Computed values

Within r2SCAN, cubic aluminum antimonide (space group F$\bar{4}$3m, no. 216) is found to have a lattice constant a of 6.184 Å. Measurements on AlSb (F-43m) find a = 6.14 Å (cubic).

Ti-doped polar orthorhombic ZrO$_2$ (Pca2₁) with Ti on 12.5% of cation sites (cell and ions relaxed to zero stress, single Zr$_{28}$Ti$_4$O$_{64}$ SQS cell) was studied in PBEsol (remark: not checked against measurements), where its lattice constant a equals 5.241 Å, its lattice constant b equals 5.007 Å and its lattice constant c equals 5.042 Å.

Within r2SCAN, rocksalt-structured AlN with 4.17% of its cation sites taken by Mg and 4.17% by Zr (cell and ions relaxed to zero stress, single Al$_{44}$Mg$_2$Zr$_2$N$_{48}$ SQS cell) (remark: not checked against measurements) is found to have a lattice constant a of 4.085 Å.

Within r2SCAN, hexagonal Sc$_5$Pt$_9$Si$_7$ (space group P$\bar{6}$, no. 174) is found to have a lattice constant a of 9.961 Å and a lattice constant c of 3.897 Å.

Within r2SCAN, wurtzite Al0.75Sc0.25N with In on 4.17% of the cation sites (stress-free, one quasi-random Al34Sc12In2N48 cell) (remark: not checked against measurements) is found to have a lattice constant a of 3.237 Å and a lattice constant c of 5.055 Å.

Within PBEsol, a perovskite SrTiO$_3$ supercell of 8 formula units with 1 Ti replaced by Ga and another 1 by Nb (most stable configuration found, fully relaxed, P1 symmetry, pseudocubic a ≤ b ≤ c) (remark: not checked against measurements) is found to have a lattice constant a of 3.894 Å, a lattice constant b of 3.894 Å, a lattice constant c of 3.921 Å, a volume per formula unit of 59.45 Å³ and a mean bond angle at the anions that join octahedra of 170.5 degrees.

Within r2SCAN, tetragonal LaPd$_2$Si$_2$ (space group I4/mmm, no. 139) is found to have a lattice constant a of 4.294 Å and a lattice constant c of 9.924 Å. As measured, it has a = 4.284, c = 9.862 Å (ThCr2Si2-type tetragonal, powder X-ray diffraction).

Within PBEsol, the anatase polymorph of TiO$_2$ ((001) film strained 50% of the way to the lattice of LaNiO3, space group I41/amd, the ideal anatase cell's axes a ≤ b) (remark: not checked against measurements) is found to have a lattice constant a of 3.783 Å, a lattice constant b of 3.783 Å, a lattice constant c of 9.503 Å and a volume per formula unit of 33.99 Å³.

Hf-doped rutile TiO$_2$ (1 Hf replacing Ti in 8 formula units) ((110) thin film strained to match RuO$_2$ in plane, space group P1, a ≤ b in the ideal rutile setting) was studied in PBEsol (remark: not checked against measurements; for one orientation of the dopants), where its lattice constant a equals 4.529 Å, its lattice constant b equals 4.529 Å, its lattice constant c equals 3.094 Å, its volume per formula unit equals 31.73 Å³ and its largest deviation of a cell angle from 90° equals 0.9 degrees.

Within LDA, Hf$_{0.75}$Zr$_{0.25}$O$_2$ in the polar orthorhombic phase (space group Pca2_1, No. 29) with uncompensated V_O on 6.25% of O sites (cell and ions relaxed to zero stress, single Hf$_{24}$Zr$_8$O$_{60}$ SQS cell) (remark: not checked against measurements) is found to have a lattice constant a of 5.183 Å, a lattice constant b of 4.985 Å and a lattice constant c of 4.971 Å.

Within r2SCAN+rVV10, anatase TiO$_2$:Mg,Ta (1 Mg and 2 Ta at Ti sites, 8-formula-unit cell) (lowest-energy arrangement identified, unstressed, Cm, a ≤ b in the ideal anatase setting) (remark: not checked against measurements) is found to have a lattice constant a of 3.807 Å, a lattice constant b of 3.813 Å, a lattice constant c of 9.724 Å, a volume per formula unit of 35.29 Å³ and a largest deviation of a cell angle from 90° of 0.1 degrees.

Within LDA, Zn-Si co-doped wurtzite AlN with 8.33% Zn and 8.33% Si on the cation sites ((0001) film, ε$_{xx}$ = ε$_{yy}$ = -1%, single SQS cell (Al$_{40}$Zn$_4$Si$_4$N$_{48}$)) (remark: not checked against measurements) is found to have a lattice constant a of 3.053 Å and a lattice constant c of 4.987 Å.